Calculated properties

At the SevenNet-l3i5 (machine-learned potential) level, ZrAuGa in F-43m (remark: without LO-TO splitting) shows a top optical phonon of 167 cm⁻¹. At the SevenNet-0 (machine-learned potential) level, LaAu2ZnGe2 in P-3m1 (remark: doubtful: it relaxed to a cell whose proportions differ from the given one's by over 8%; without LO-TO splitting) shows a top optical phonon of 162 cm⁻¹. According to PBEsol, cubic CHf3Ta in Pm-3m, No. 221 (remark: without LO-TO splitting) has a top optical phonon of 559 cm⁻¹. According to AM05, orthorhombic Ba3S4Sn in Pmm2, No. 25 (remark: without LO-TO splitting) has a top optical phonon of 249 cm⁻¹. According to PET-OMat-S (machine-learned potential), WC-type NNb (remark: without LO-TO splitting) has a top optical phonon of 531 cm⁻¹. At the HSE06 level, tetragonal CoIn2 in I4/mcm, No. 140 (remark: doubtful; without LO-TO splitting) shows a top optical phonon of 237 cm⁻¹. At the PBEsol level, tetragonal LaSiZn in I4_1md, No. 109 (remark: without LO-TO splitting) shows a top optical phonon of 319 cm⁻¹. At the HSE06 level, cubic Br3ClFr4 in Pm-3m, No. 221 (remark: without LO-TO splitting) shows a top optical phonon of 70 cm⁻¹. At the r2SCAN level, B3As2Sb in P3m1 (-1.5% biaxial strain in the (10-10) plane) (remark: without LO-TO splitting) shows a top optical phonon of 725 cm⁻¹. According to LDA, argutite (GeO2) (remark: without LO-TO splitting) has a top optical phonon of 840 cm⁻¹. Measurements on it find a highest zone-centre phonon of 870 cm⁻¹ (rutile, B2g Raman). At the r2SCAN level, CsCl-type CoSi (-2.25% biaxial strain in the (001) plane) (remark: without LO-TO splitting) shows a top optical phonon of 307 cm⁻¹. Measurements on unstrained CoSi (B20 cubic, P213) find a highest zone-centre phonon of 423.4 cm⁻¹ (single crystal, 40 K, inelastic neutron scattering). At the r2SCAN level, RbYRuH6 in F-43m (remark: without LO-TO splitting) shows a top optical phonon of 1790 cm⁻¹. According to PBEsol, Ra2LaSbO6 in R-3 (+1.5% uniaxial strain along [11-20], other dimensions held) (remark: without LO-TO splitting) has a top optical phonon of 687 cm⁻¹. At the r²SCAN+D4 level, gamma-Mg2O4Si (+3% biaxial strain in the (110) plane) (remark: without LO-TO splitting) shows a top optical phonon of 808 cm⁻¹. In the lab, unstrained Mg2O4Si (spinel, Fd-3m) shows a highest zone-centre phonon of 837 cm⁻¹ (powder, micro-Raman). At the PET-OMat-S+D3(BJ) (machine-learned potential) level, hexagonal Cd6S5Se in P-62m, No. 189 (remark: without LO-TO splitting) shows a top optical phonon of 256 cm⁻¹. At the PET-MAD-S 1.6 (machine-learned potential) level, tetragonal Ag2InSc3 in P4/mmm, No. 123 (remark: without LO-TO splitting) shows a top optical phonon of 201 cm⁻¹. At the r2SCAN level, rhombohedral Cd3MgSeTe3 in R3m, No. 160 (+2.4% shear strain between [11-20] and [0001]) (remark: without LO-TO splitting) shows a top optical phonon of 256 cm⁻¹. According to r2SCAN, Mg2HgZnS4 in P3m1 (at 4 GPa) (remark: without LO-TO splitting) has a top optical phonon of 414 cm⁻¹. At the PBEsol level, cubic Ge2Rh in Fm-3m, No. 225 (on the lattice of RhSn2) (remark: without LO-TO splitting) shows a top optical phonon of 82 cm⁻¹. According to PBEsol, Co2NiAl3 in C2/m (-3% biaxial strain in the (001) plane) (remark: without LO-TO splitting) has a top optical phonon of 442 cm⁻¹. At the SevenNet-0 (machine-learned potential) level, orthorhombic AlAs2In4Sb3 in Imm2, No. 44 (remark: without LO-TO splitting) shows a top optical phonon of 282 cm⁻¹. According to HSE06, triclinic Cl4I2InNa3 in P-1, No. 2 (+3% biaxial strain in the (001) plane, other dimensions held) (remark: without LO-TO splitting) has a top optical phonon of 214 cm⁻¹. According to PBEsol, tetragonal CsNaO4Os in I-4, No. 82 (-0.5% biaxial strain in the (100) plane) (remark: without LO-TO splitting) has a top optical phonon of 888 cm⁻¹. According to r2SCAN, Hf3TaN in Pm-3m (remark: without LO-TO splitting) has a top optical phonon of 521 cm⁻¹.